First-principles data

formula	space group	case	functional	remark	cell volume per atom [A^3/atom]	measured
BiK2RbCs3As	P3m1, #156	-	DFT-PBEsol	-	46.2	-
Al$_{4}$N$_{2}$AsSb	P3m1, #156	-	DFT-PBEsol	-	15.9	-
MnFeCo$_{6}$	Cmmm, #65	-	PET-OMat-S (machine-learned potential)	-	10.3	-
C$_{2}$N$_{2}$Se	Cmce, #64	pressurized to 6 GPa	DFT (LDA)	-	14.7	C2N2Se (Pbca) at ambient pressure: volume 20.38 Å³/atom (diffraction)
Mn5B6	Cmmm	no spin	DFT-r2SCAN	-	7.7	-
BaCaRuGaO$_{6}$	F-43m, #216	-	SevenNet-l3i5 (machine-learned potential)	not the ground state	12.6	-
UCr$_{2}$	Fd-3m, #227	-	DFT-PBEsol	-	14.3	-
MnAgGa$_{2}$	P4/mmm, #123	-	DFT-PBEsol	-	14.5	-
BaLaS$_{2}$H	P4/nmm, #129	-	DFT-r2SCAN	-	25.9	-
Li$_{9}$NTe$_{3}$	Pm-3m, #221	-	BEEF-vdW	-	17.4	-
Ru$_{2}$BiO$_{6}$	P-31m, #162	(0001) biaxial strain, ε = +3%	OFR2	-	12.6	-
alpha2-Ti$_{3}$Al	-	(11-20) biaxial strain, ε = +0.5%	DFT-PBEsol	-	16.2	unstrained Ti3Al (P63/mmc): volume 16.72 Å³/atom (300 K, diffraction)
Gd$_{3}$SbO$_{3}$	C2/m, #12	pressurized to 10 GPa	CHGNet 0.3.0 (machine-learned potential)	not the ground state	17.7	Gd3SbO3 (C2/m) at ambient pressure: volume 19.30 Å³/atom (293 K, diffraction)
ordered CuZn$_{0.5}$Cd$_{0.5}$GaS$_{3}$	P1, #1	(001) biaxial strain, ε = -2.4%	DFT-HSE06	-	19.5	-
Ti2CoRuSi2	R3m	-	OFR2	-	15.3	-
Ag$_{2}$AlGaGeO$_{6}$	C2, #5	-	DFT-r2SCAN	-	12.3	-
Hf$_{2}$ZrCo	Cmc2$_{1}$, #36	uniaxial strain ∥ [100]: -1.6%	DFT-PBEsol	-	18.5	-
Pd$_{5}$ZnSb	P4/mmm, #123	-	PET-OMAD-S (machine-learned potential)	-	16.1	-
Mg$_{3}$WN$_{4}$	C2/m, #12	(001) biaxial strain, ε = +1%	MACE-MPA-0 (machine-learned potential)	-	12.9	-
CsBrCl$_{2}$	P6$_{3}$/mmc, #194	(0001) biaxial strain, ε = +1%	vdW-DF	-	52.3	-
CH3Cl	Cmc21	at 3 GPa	DFT (LDA)	-	8.8	-
Sr$_{2}$Sc$_{2}$O$_{5}$	C2/m, #12	-	MACE-MPA-0 (machine-learned potential)	-	15.2	-
Y$_{2}$Fe$_{3}$Al	R-3m, #166	-	DFT-r2SCAN	-	17.5	-
C$_{18}$H$_{12}$Br$_{4}$	P-1, #2	-	BEEF-vdW	-	14.5	-
WAlO$_{4}$	Pmmm, #47	-	DFT-r2SCAN	-	10.2	WAlO4 (C2/m): volume 9.78 Å³/atom (diffraction)
NbMoAuAl$_{5}$	Pmm2, #25	-	PET-MAD-S 1.6 (machine-learned potential)	-	15.5	-
NdNi4Sn	Cmmm	-	SevenNet-l3i5 (machine-learned potential)	-	15.9	-
GaBSb$_{2}$	P-4m2, #115	-	DFT-PBEsol	-	22.7	-
Ti$_{6}$C	P-31m, #162	-	DFT-PBEsol	-	15.3	-
ordered Si$_{0.4}$Ge$_{0.6}$	R3m, #160	pressurized to 3 GPa	Tersoff (force field)	-	20.8	-
ordered In$_{0.75}$Ga$_{0.25}$Te$_{0.5}$S$_{0.5}$	F222, #22	-	DFT-r2SCAN	-	29.1	-
Ti$_{2}$Au$_{3}$	Cmcm, #63	-	DFT-PBEsol	-	16.6	-